Simulation summary

- Zr$_2$PbBaO$_6$ (space group Pmm2, #25), biaxially strained by -1.5% in the (100) plane: HSE calculated energy gap 4.9 eV
- Hf2MoN3 (space group P-3m1), -1.2% biaxial strain in the (0001) plane: GGA-PBE mean atomic volume 11 Å³ per atom
- BaSrTi2O6 (space group Amm2), +3% uniaxial strain along [010], other dimensions held: GGA-PBE strain energy 8.366 meV atom⁻¹, tension-positive uniaxial stress 6.897 GPa
- ordered InGa$_{0.5}$Al$_{0.5}$O$_3$ (space group Cm, #8): PBE+D3 (remark: doubtful: it includes the strain energy of another functional's geometry) E$_f$ -2.0 eV atom⁻¹
- ordered AsBrCl$_{0.5}$I$_{1.5}$, isolated sheet: PET-MAD-S 1.6 (machine-learned potential) E$_f$ -0.5 eV atom⁻¹
- MoSiO$_4$ (space group Cmmm, #65), same cell size and shape as MoGeO$_4$: GGA-PBE magnetization M 0.0 μB/atom
- ZrTe$_2$, isolated sheet, uniaxially strained by +1% along a shortest lattice vector, transverse dimensions unchanged: GGA-PBEsol calculated energy gap 0.0 eV
- Mn4SiGe3 (space group R3): PET-OMat-S (machine-learned potential) E$_f$ -0.2 eV atom⁻¹
- ordered NiSi$_{0.25}$Ge$_{0.75}$ (space group Pm, #6), biaxially strained by +3% in the (010) plane: MACE-MPA-0 (machine-learned potential) mean atomic volume 13 Å³ per atom
- SnO$_2$ (space group P3$_2$21, #154): GGA-PBE calculated minimum vertical band gap 1.843 eV; vs measured: SnO2 (P42/mnm): band gap = 3.6 eV (n-type)
- CdAg$_2$ (space group P6$_3$/mmc, #194): PET-MAD-S 1.6 (machine-learned potential) mean atomic volume 19 Å³ per atom
- Mn$_4$LaRbAs$_4$ (space group C2/m, #12), applied [010]–[001] shear of +4.5%: GGA-PBE (remark: doubtful) electronic DOS in a window of about ±0.2 eV centered on the Fermi energy 0.229 states/eV per atom
- Co (space group Fm-3m, #225): DFT-LDA stiffness matrix element C12 215.9 GPa, stiffness matrix element C44 179.0 GPa, maximum local spin moment 1.519 Bohr magnetons, intraband plasma frequency ω$_p$ (isotropic average) 7.435 eV, ρ × λ (directional average) 4.365 10⁻¹⁶ Ω m², Poisson's ratio (Hill) 0.296; vs measured: C12 = 160 GPa (298 K), C44 = 92 GPa (298 K), Poisson's ratio = 0.337 (β (fcc), 298 K); Co (P63/mmc): plasma energy = 3.97 eV (Drude fit by eye to infrared optical constants), product of resistivity and mean free path = 12.2 10⁻¹⁶ Ω m² (film, by Fuchs' model, Fuchs-Sondheimer fit of resistivity against thickness); Co (cubic close-packed (fcc), nanocrystalline, Fm-3m): ordered moment = 1.8 μB (film, 21.6 nm, for Co, 300 K, SQUID magnetometry)
- Au2PbPSb (space group Amm2), +3% biaxial strain in the (001) plane: WC electronic DOS in a window of about ±0.2 eV centered on the Fermi energy 0.434 states/eV per atom
- YScSi2O7 (space group C2): GGA-PBE lattice parameter a 6.750 Å, lattice constant b 8.776 Å, lattice constant c 4.735 Å, density 3.654 g/cm^3, mean NN distance 1.741 Å, conventional unit-cell parameter β 101.9 degrees
- PdHf$_2$H$_2$ (space group I4/mmm, #139): SevenNet-l3i5 (machine-learned potential) mean atomic volume 13 Å³ per atom